formula  symmetry  system  method  result  lab value
Ruddlesden–Popper Sr$_3$Sn$_2$O$_7$  Cmc2$_1$  temperature: 300  r2SCAN meta-GGA  r2SCAN-BTE phonon thermal conductivity at 300 K, maximised over all directions 2.88 W/mK; average lattice thermal conductivity κ$_L$ at 300 K without isotope scattering (Boltzmann transport equation, r2SCAN) 2.50 W/mK; r2SCAN BTE 4ph share of heat-carrying phonon scattering at T = 300 K 13.3 %; r2SCAN BTE mean free path Λ$_{50}$ at 50% thermal conductivity accumulation at 300 K 27.1 nm; lattice thermal conductivity along the a axis at 300 K from the Boltzmann transport equation with r2SCAN 2.09 W/mK; lattice thermal conductivity along the b axis at 300 K (BTE, r2SCAN) 2.52 W/mK  -
D03 Fe3Ga  Fm-3m  (211) surface  r2SCAN meta-GGA  specific surface energy 2.03 J m⁻²  -
SrNi$_2$(AsO$_4$)$_2$  I4$_1$cd  -  r2SCAN+U  largest atom-resolved magnetic moment 1.70 μB; volume magnetization μ$_{0M}$ 0.00 T; energy of the lowest non-ferromagnetic order relative to the ferromagnetic state -6 meV per magnetic atom  -
CsAl(SeO$_4$)$_2$  P$\bar{3}$  -  strained cells' stresses (r2SCAN)  longitudinal elastic stiffness given to AMSET 64 GPa  -
Li$_3$AuTl$_2$  P4/mmm  -  r2SCAN meta-GGA  density ρ 9.39 g/cm^3; signed distance to the hull of all other phases (positive above) -3 meV per atom; crystal binding energy relative to isolated atoms 2.40 eV atom⁻¹; electronic density of states at the Fermi level N(E$_F$) 0.29 per eV per atom  -
ScCrTeO$_6$  P$\bar{3}$1c  -  r2SCAN+U  density ρ 5.28 g/cm^3; signed distance to the hull of all other phases (positive above) 21 meV per atom  -
zinc monoselenide (ZnSe)  -  -  PBEsol, with HSE06's band energies  acoustic-phonon resistivity share ρ$_{ac}$/ρ for electrons (nearest 5%) 0.00 %; electron momentum scattering time 60 fs; best-axis electron mobility from a full-matrix-element calculation 740 cm² V⁻¹ s⁻¹; absolute value of the Seebeck coefficient S at n = 10¹⁸ cm⁻³ (n-type, same model) 210 μV K⁻¹; electron density-of-states effective mass (HSE06) 0.14 m0; acoustic-phonon contribution to the hole resistivity, to the nearest 5% 5 %  -
NdBi2O4Cl  P4/mmm  -  HSE06 hybrid DFT  average volume per atom 17.5 A^3/atom  volume = 17.16 Å³/atom (diffraction)